{"formula": "(001)-oriented monoclinic Sr2ZnO3 surface", "sg": "C2/c", "case": "film 11.8 angstroms in thickness", "xc": "r2SCAN+D3(BJ)-ATM", "VBM depth below vacuum [eV]": 4.61}
{"formula": "(100)-oriented monoclinic Ag2Al2SSe3 surface", "sg": "C2", "case": "film 16.3 angstroms in thickness", "xc": "HSE06", "VBM depth below vacuum [eV]": 6.92}
{"formula": "LiBeAs", "sg": "P63mc", "case": "(11-20) surface, 9.6 Å film", "xc": "r2SCAN", "VBM depth below vacuum [eV]": 4.14}
{"formula": "(11-20)-oriented rhombohedral MgPb3S4 surface", "sg": "R-3m", "case": "film 6.1 angstroms in thickness", "xc": "HISS", "VBM depth below vacuum [eV]": 5.20}
{"formula": "(001)-oriented pyrite-type FeTe2 surface", "case": "film 15.4 angstroms in thickness", "xc": "LDA", "VBM depth below vacuum [eV]": 4.86}
{"formula": "(110)-oriented triclinic CuV2O6 surface", "sg": "P-1", "case": "film 6.4 angstroms in thickness", "xc": "WC", "VBM depth below vacuum [eV]": 7.31}
{"formula": "BaZnTiSe4", "case": "(100) film, about 12 Å thick (on the ordered crystal's own axes), with Te for the outermost Se", "xc": "PBEsol", "VBM depth below vacuum [eV]": 5.67}
{"formula": "NiO2", "case": "nitrogen replacing oxygen (N_O) in a sheet, 1/24 substitution", "xc": "HISS", "remark": "doubtful: the cell isn't fully relaxed", "VBM depth below vacuum [eV]": 10.15}
{"formula": "RbMgCrBr6", "sg": "P312", "case": "(11-20) surface, 13.3 Å film", "xc": "r2SCAN+rVV10", "VBM depth below vacuum [eV]": 6.94}
{"formula": "(11-20)-oriented hexagonal NaBeP surface", "sg": "P-6m2", "case": "film 14.6 angstroms in thickness", "xc": "LDA", "VBM depth below vacuum [eV]": 4.14}
{"formula": "triclinic ZrSe2Br2", "sg": "P-1", "case": "two-dimensional crystal, layer count 2", "xc": "rVV10", "VBM depth below vacuum [eV]": 5.90}
{"formula": "rhombohedral GeSe", "sg": "R-3m", "case": "two-dimensional crystal, layer count 3", "xc": "r2SCAN+rVV10", "remark": "doubtful", "VBM depth below vacuum [eV]": 4.06, "lab value": "GeSe (orthorhombic (GeS-type, Pnma)): ionisation energy 5.47 eV (photoemission)"}
{"formula": "ScOI", "case": "bromine replacing iodine (Br_I) (2-fold site) in a sheet, x_Br = 25%", "xc": "PBEsol", "remark": "doubtful", "VBM depth below vacuum [eV]": 5.79}
{"formula": "BaSrCdAs2", "sg": "Cmc21", "case": "(010) surface, 8.7 Å film", "xc": "r2SCAN", "VBM depth below vacuum [eV]": 2.69}
{"formula": "(110)-oriented orthorhombic InGaNAs surface", "sg": "Pmc2_1", "case": "film 16.4 angstroms in thickness", "xc": "HSE06", "VBM depth below vacuum [eV]": 5.47}
{"formula": "Fr2SnI4", "sg": "I4/mmm", "case": "(100) surface, 12.3 Å film", "xc": "r2SCAN", "VBM depth below vacuum [eV]": 4.77}